First-principles data

Crystal	Space group	Case	measured	Method	Remark	V/N [A^3/atom]
CsNaLiTaS<sub>4</sub>	I-4, #82	-	-	DFT-r2SCAN	-	27.9
LaCu<sub>2</sub>Al<sub>3</sub>	P6/mmm, #191	-	-	DFT-r2SCAN	-	17.6
MoVC	P2<sub>1</sub>/m, #11	-	-	PET-OMat-S (machine-learned potential)	-	11.8
Ag<sub>2</sub>AcLaSe<sub>4</sub>	P2/m, #10	-	-	SevenNet-l3i5 (machine-learned potential)	-	26.8
LaCo<sub>2</sub>B<sub>2</sub>	I4/mmm, #139	(001)-plane biaxial strain: -1%	-	DFT-PBEsol	-	12.7
Hg<sub>7</sub>Se<sub>6</sub>Te	R3m, #160	-	-	SevenNet-0+D3(BJ) (machine-learned potential)	-	30.3
K3Cu3P2	R-3m	-	volume = 23.53 Å³/atom (diffraction)	MACE-MPA-0 (machine-learned potential)	-	23.8
ordered Ba<sub>0.5</sub>Sr<sub>0.5</sub>ZnIn	P-3m1, #164	-	-	DFT-r2SCAN	-	29.1
Au<sub>2</sub>Mg<sub>3</sub>	R-3m, #166	-	-	PET-MAD-S 1.6 (machine-learned potential)	-	19.6
TiNbGe	I4/mmm	-	-	MS2	-	16.7
ordered CaSe<sub>0.5</sub>Te<sub>0.5</sub>	P4/mmm, #123	-	-	DFT-PBEsol	-	28.3
PbGeS2	R-3m	-	-	DFT-HSE06	-	23.0
β-Si<sub>3</sub>N<sub>4</sub>	-	at 3 GPa	Si3N4 (P63/m) at ambient pressure: volume = 10.39 Å³/atom (200 K, diffraction)	PET-MAD-S 1.6 (machine-learned potential)	-	10.3
ordered AgZnAl<sub>0.5</sub>Ga<sub>0.5</sub>Se<sub>3</sub>	P1, #1	-	-	PET-MAD-S 1.6 (machine-learned potential)	-	24.1
BaMgCu2Al2	P-3m1	-	-	DFT-r2SCAN	-	21.6
VIr<sub>3</sub>	P6<sub>3</sub>/mmc, #194	-	VIr3 (Pm-3m): volume = 13.85 Å³/atom (diffraction)	DFT-r2SCAN	-	13.8
ZrTi<sub>2</sub>Ag	P4/mmm, #123	-	-	r²SCAN+rVV10	-	18.4
SrCdCu2As2	P-3m1	-	-	DFT-PBEsol	-	19.0
AlBSb<sub>2</sub>	P-4m2, #115	-	-	rMS-RPBEl	-	23.9
InSnCrF6	P3	-	-	DFT (LDA)	-	14.5
BeCd<sub>4</sub>S<sub>2</sub>Se<sub>3</sub>	Imm2, #44	-	-	DFT-r2SCAN	-	24.8
AgSbSe	Pmn2<sub>1</sub>, #31	-	-	DFT-PBEsol	-	24.2
SrCaPt<sub>3</sub>Zn	R3m, #160	uniaxial strain ε = -0.75% along [1-100]	-	BEEF-vdW	-	20.0
Sn2Ge3Se2Te2S	Cm	-	-	DFT (LDA)	-	24.8
hexagonal BaNiO₃	No. 186	-	volume = 13.20 Å³/atom (diffraction)	DFT-r2SCAN	doubtful	13.3
Zr<sub>6</sub>C	P-31m, #162	-	-	DFT-PBEsol	-	20.4
ordered ZnSe<sub>0.5</sub>Te<sub>0.5</sub>	Pmn2<sub>1</sub>, #31	-	-	PET-OMAD-S (machine-learned potential)	-	25.1
Ba<sub>4</sub>SrN<sub>2</sub>S<sub>2</sub>	C2/m, #12	-	-	DFT-r2SCAN	-	29.1
AgYPd<sub>2</sub>	P4/mmm, #123	-	-	PET-OMat-S (machine-learned potential)	-	18.9
CuHg<sub>2</sub>InSe<sub>4</sub>	I-4, #82	(001)-plane biaxial strain: +1%	-	DFT-r2SCAN	-	27.1
Ba4Se2STe	Pmmm	-	-	MACE-MPA-0 (machine-learned potential)	-	38.0
1T-TaS<sub>2</sub>	P-3m1, #164	-	TaS2 (Fmm2): volume = 35.06 Å³/atom (diffraction)	HSE06+D3(BJ)	-	18.0